HSE06 hybrid DFT gives SrTiSi<sub>2</sub>O<sub>7</sub> (Cmcm, no. 63) a calculated smallest direct gap of 5.892 eV.

GGA-PBEsol gives Ir<sub>2</sub>SbAsSe<sub>2</sub> (P2<sub>1</sub>, no. 4) (-1.5% [001] uniaxial strain) a calculated smallest direct gap of 1.360 eV.

HSE06 hybrid DFT predicts that SrRh2P2 (P3221) has a calculated smallest direct gap of 0.616 eV.

HSE06 hybrid DFT predicts that BeCd<sub>2</sub>S<sub>2</sub>Se (Imm2, no. 44) has a calculated smallest direct gap of 2.258 eV.

DD-RSH-CAM gives RbAuICl (Cm, no. 8) (at the lattice parameters of KAuICl) a calculated smallest direct gap of 6.497 eV.

PBE0 predicts that N (Immm, no. 71) (at 3 GPa) has a calculated smallest direct gap of 9.876 eV. Experimentally, N2 (Pa-3) has an optical gap of 8.5 eV (film, 6 K, VUV absorption).

HISS gives ordered Ga<sub>0.4</sub>Al<sub>0.2</sub>In<sub>0.4</sub>As (R3m, no. 160) a calculated smallest direct gap of 1.272 eV and a harmonic average of the effective mass of holes over crystal directions of 0.187 m₀.

r²SCAN0 gives Cd<sub>4</sub>PbS<sub>3</sub>Se<sub>2</sub> (Imm2, no. 44) a calculated smallest direct gap of 3.343 eV.